Simulation summary

formula  space group  case  measured  theory  remark  result
MgY4Se7 (magnesium yttrium selenide)  Cm, No. 8  +1% uniaxial strain along [010]  -  DFT (PBEsol)  doubtful  one-third of the trace of the high-frequency dielectric tensor 8.594; n_avg (long-wavelength limit, mean over directions) 2.932
Ba6Se3Te2S  C2/m, No. 12  -  -  HSE06 hybrid DFT  -  maximum zone-centre vibrational frequency of the computational cell 178.6 cm^-1; formation energy referenced to the P4/mmm phases of Ba2SeTe and Ba2SeS 1.316 meV per atom
VTaGe4 (vanadium tantalum germanide)  C2/m, No. 12  at 5 GPa  -  DFT (PBEsol)  -  DOS near E_F (about ±0.2 eV) 0.337 states/eV per atom
Cd3ZnTe3S  Pmm2, No. 25  +2% uniaxial strain along [001]  -  DFT (PBEsol)  -  atomic volume 30 Å³ per atom
YCo3B2 (yttrium cobalt boride)  P6/mmm, No. 191  at 15 GPa  YCo3B2 (P6/mmm) at ambient pressure: volume 11.01 Å³/atom (diffraction)  TM  -  atomic volume 10 Å³ per atom
Pb4SSe2Te  Pmm2, No. 25  -  -  HSE06 hybrid DFT  -  computed energy gap 0.7 eV
Nb4TaMo3 intermetallic  P4/mmm, No. 123  -  -  HSE06 hybrid DFT  -  DOS near E_F (about ±0.2 eV) 0.729 states/eV per atom
La2Ag4ZnIn3 intermetallic  Amm2, No. 38  +2.25% shear strain between [100] and [010]  -  HSE12  -  computed energy gap 0.0 eV
SrHOI  P63mc, No. 186  -  -  r2SCAN meta-GGA  -  computed energy gap 4.1 eV
K5AgO2Po  P4/mmm  -  -  PET-MAD-S 1.6 (machine-learned potential)  -  atomic volume 30 Å³ per atom
TiAlCo2  P4/mmm  -  -  PET-OMat-S (machine-learned potential)  -  atomic volume 12 Å³ per atom
GaAlIn2N4 (gallium aluminum indium nitride)  Pc, No. 7  -  -  HSE06 hybrid DFT  -  computed energy gap 2.3 eV
Cs3P (cesium phosphide)  P6/mmm, No. 191  -  -  r²SCAN50  -  computed energy gap 1.0 eV
PtSO4  I-4, No. 82  -  -  DFT (PBEsol)  -  atomic volume 12 Å³ per atom
Heusler HfNi2Al  -  -  -  HSE06 hybrid DFT  -  atomic volume 14 Å³ per atom
Ag2RbPS4  I-42m, No. 121  -  -  r2SCAN meta-GGA  without LO-TO splitting  top zone-centre optical mode 521 cm^-1
Ti2ZrNi intermetallic  P4/mmm, No. 123  -  -  HSE06 hybrid DFT  -  C13 94.48 GPa; C33 173.6 GPa; C44 60.34 GPa; ν_H 0.304; longitudinal wave velocity of the polycrystalline aggregate 5.773 km s⁻¹; transverse acoustic velocity v_T in polycrystalline form 3.063 km s⁻¹
TiVGe (titanium vanadium germanide)  I4/mmm, No. 139  -  -  DFT (PBEsol)  -  C33 325.2 GPa; C44 85.44 GPa; Drude plasma energy ħω_p averaged over directions 3.784 eV; in-plane Drude plasma frequency 3.977 eV; Drude plasma energy ħω_p along the c axis 3.363 eV; ρ_0λ averaged over transport directions 13.94 10⁻¹⁶ Ω m²
Zn2ZrO4 (zinc zirconium oxide)  Imma, No. 74  -  -  r2SCAN meta-GGA  -  computed min. direct gap 3.156 eV
Ba2H2O2ClBr  P3m1  -  -  r²SCAN+SOC  -  computed min. direct gap 5.039 eV
Mo6B2Ge  P312  -  -  PET-MAD-S 1.6 (machine-learned potential)  -  bulk modulus 228 GPa
Al5InAs6 (aluminum indium arsenide)  P-31m, No. 162  -1% uniaxial strain along [1-100]  -  DFT-LDA  -  DOS near E_F (about ±0.4 eV) 0.313 states/eV per atom; elastic strain energy 0.355 meV per atom; σ_uniaxial (tensile > 0) -0.709 GPa
V2Mo3  R-3m  -  -  HSE06 hybrid DFT  -  C33 291.1 GPa; C44 123.9 GPa; ν_H 0.344; longitudinal wave velocity of the polycrystalline aggregate 6.461 km s⁻¹; transverse acoustic velocity v_T in polycrystalline form 3.151 km s⁻¹; elastic-constant Debye temperature T_D 433.2 K
V5Al intermetallic  Cmmm, No. 65  -  -  DFT-LDA  -  DOS near E_F (about ±0.2 eV) 0.967 states/eV per atom
InAlTe2 (indium aluminum telluride)  R-3m, No. 166  -  -  DFT-LDA  -  DOS near E_F (about ±0.2 eV) 0.353 states/eV per atom; mean magnitude of the group velocity on the Fermi surface 7.402 10⁵ m/s; Drude plasma energy ħω_p averaged over directions 3.627 eV; in-plane Drude plasma frequency 3.400 eV; Drude plasma energy ħω_p along the c axis 4.043 eV; ρ_0λ averaged over transport directions 30.16 10⁻¹⁶ Ω m²
Mg3BN3  P4/mmm  -2.4% uniaxial strain along [110]  Mg3BN3 (hexagonal, Mg3BN3(I), low-pressure phase, P63/mmc): density 2.4 g/cm³ (calculated from lattice parameters)  r2SCAN meta-GGA  -  unit cell dimension a 3.060 Å; c 7.867 Å; density 2.836 g cm⁻³; avg. NN distance r_NN 1.743 Å; shortest N–neighbor distance in the first coordination shell 1.340 Å; distance from nitrogen to the furthest atom in its first coordination sphere 2.204 Å
CsNaCdO2  C2/m  -  -  DFT (PBEsol)  doubtful  ε(0) 14
NbMo3 intermetallic  Immm, No. 71  -  -  mBEEF  -  DOS near E_F (about ±0.2 eV) 0.490 states/eV per atom; mean magnitude of the group velocity on the Fermi surface 7.347 10⁵ m/s
Mn2RuC6N6  P-31m, No. 162  -  -  MACE-MPA-0 (machine-learned potential)  not the ground state  lowest Γ-point phonon frequency excluding acoustic modes (imaginary reported as negative) 125.2 cm^-1
Cs3F2Br  P-3m1, No. 164  -1.5% biaxial strain in the (10-10) plane  -  PBEsol+D3  -  atomic volume 30 Å³ per atom
CdZn2SeS2  Cc, No. 9  -  -  PET-MAD-S 1.6 (machine-learned potential)  -  formation energy from the elements -0.9 eV per atom
NaO2Cl  C2/c  -0.5% uniaxial strain along [001]  -  HSE06 hybrid DFT  -  computed energy gap 4.3 eV